DFT-HSE06 run on Mo3Te4 in R-3, No. 148, uniaxial strain ε = +2% along [0001] finished: atomic volume = 26 Å^3/atom; vs experimental value: unstrained Mo3Te4 (R-3): volume 24.94 Å³/atom (293 K, diffraction)
HSE06+D3 run on C18H16N2O4 in P-1, No. 2 finished: lattice parameter a = 5.730 Å, b = 7.944 Å, cell parameter along the c axis = 8.786 Å, ρ = 1.414 g/cm3, mean NN distance = 1.121 Å; vs experimental value: a = 5.741, b = 8.219, c = 8.838 Å (single crystal, 293 K, single-crystal X-ray diffraction, on the paper's own axes)
DFT-HSE06 run on Co2B3 in P6_3/mmc, No. 194 finished: density of electronic states g(E) within roughly 0.2 eV on either side of the Fermi level = 0.345 states/eV per atom, stiffness matrix element C11 = 286.4 GPa, stiffness matrix element C12 = 305.1 GPa, stiffness matrix element C13 = 218.1 GPa, stiffness matrix element C33 = 648.9 GPa, stiffness matrix element C44 = 208.4 GPa
rev-vdW-DF2 run on NiGa2S4 in C2/m, -4.5% biaxial strain in the (001) plane finished: largest Ga–ligand distance in the first coordination shell = 2.299 Å, εzz (z normal to the (001) plane) = 2.589 %
PET-OMAD-S (machine-learned potential) run on Li2LaSi2 in P4/mmm, No. 123 finished: compression modulus = 43 GPa
DFT-r2SCAN run on Cu2ZrS3 in Cc, No. 9 finished: effective mass of electrons = 0.80 m0
DFT-r2SCAN run on In3BP2Sb2 in Cm, No. 8 finished: ρ = 5.322 g/cm3, mean NN distance = 2.407 Å, lattice parameter a = 13.99 Å, b = 4.081 Å, cell parameter along the c axis = 7.323 Å, β angle of the conventional unit cell = 99.49 deg
vdW-DF3-opt2 run on CaGeSe2 in Fd-3m, No. 227 finished: compression modulus = 56 GPa
PET-OMat-S (machine-learned potential) run on Gd2Ag2In in P4/mbm, No. 127 finished: G_VRH = 19.75 GPa, Hill-averaged Young's modulus = 53.18 GPa, stiffness matrix element C11 = 73.94 GPa, stiffness matrix element C12 = 48.34 GPa, stiffness matrix element C13 = 50.48 GPa, stiffness matrix element C33 = 72.01 GPa
r2SCAN+rVV10 run on GeH2F2 in C2/m, No. 12 (remark: doubtful) finished: ρ = 2.766 g/cm3, cell parameter along the c axis = 6.332 Å, β angle of the conventional unit cell = 105.5 deg, avg. NN distance at the F site (4 neighbors) = 2.334 Å
DFT (LDA) run on C12H12N2Te2 in P-1, No. 2, under an applied pressure of 2 GPa finished: computed VBM–CBM gap = 1.0 eV
rSCAN run on MnBiNO in P4/nmm, at 12 GPa finished: density of electronic states g(E) within roughly 0.2 eV on either side of the Fermi level = 0.432 states/eV per atom, spin polarisation near the Fermi level = -79.96 %, highest spin moment of any atom = 3.058 Bohr magnetons
PET-OMat-S (machine-learned potential) run on Ta2FeIr2NiZn2 in P-4m2, No. 115 finished: atomic volume = 14 Å^3/atom
r2SCAN+SOC run on Ir2Sn in Pnma, No. 62 finished: density of electronic states g(E) within roughly 0.4 eV on either side of the Fermi level = 0.526 states/eV per atom
MS-PBEl run on orthorhombic tricopper germanide, uniaxial strain ε = +2.4% along [010] finished: density of electronic states g(E) within roughly 0.2 eV on either side of the Fermi level = 0.266 states/eV per atom
WC run on Ta3Cr5 in Cmmm, No. 65, uniaxial strain ε = +3% along [010] finished: density of electronic states g(E) within roughly 0.2 eV on either side of the Fermi level = 0.693 states/eV per atom